Calculated properties

Crystal	Space group	Case	Theory	Remark	V/N [Å3/atom]	measured
CSi11	No. 156	-	r²SCAN+SOC	-	18.6	-
orthorhombic magnesium silicon nitride	-	+1% biaxial strain in the (010) plane	PBEsol	-	10.8	-
ordered Ge0.5Si0.5O2	No. 69	at 16 GPa	PET-OMat-S+D3(BJ) (machine-learned potential)	-	17.2	-
Cr2O5 (dichromium pentoxide)	No. 59	-	LDA	doubtful: it relaxed to a cell whose proportions differ from the given one's by over 8%	11.4	-
Ni2PdCo	No. 12	-1% uniaxial strain along [100]	PET-OMat-S (machine-learned potential)	-	12.0	-
AuAlTe2	P3m1	-2.4% biaxial strain in the (0001) plane	PBEsol	-	29.4	-
ordered Ge0.25Si0.75	No. 5	-3% biaxial strain in the (001) plane	Tersoff (force field)	-	21.1	-
NaAlSi	P4/nmm	-1% biaxial strain in the (110) plane	PET-OMat-S (machine-learned potential)	-	20.7	unstrained NaAlSi (P4/nmm): volume = 21.03 Å³/atom (diffraction)
CuAl2	No. 140	at 9 GPa	PBEsol	-	13.5	CuAl2 (I4/mcm) at ambient pressure: volume = 14.96 Å³/atom (diffraction)
GdFeO3-type barium zirconium trisulfide	-	+3% biaxial strain in the (010) plane	PBEsol	-	25.5	-
ordered Sn0.375Ge0.625	No. 6	-	r2SCAN	-	27.3	-
ordered CsCdCl1.5I1.5	No. 115	-	PBE	-	37.4	-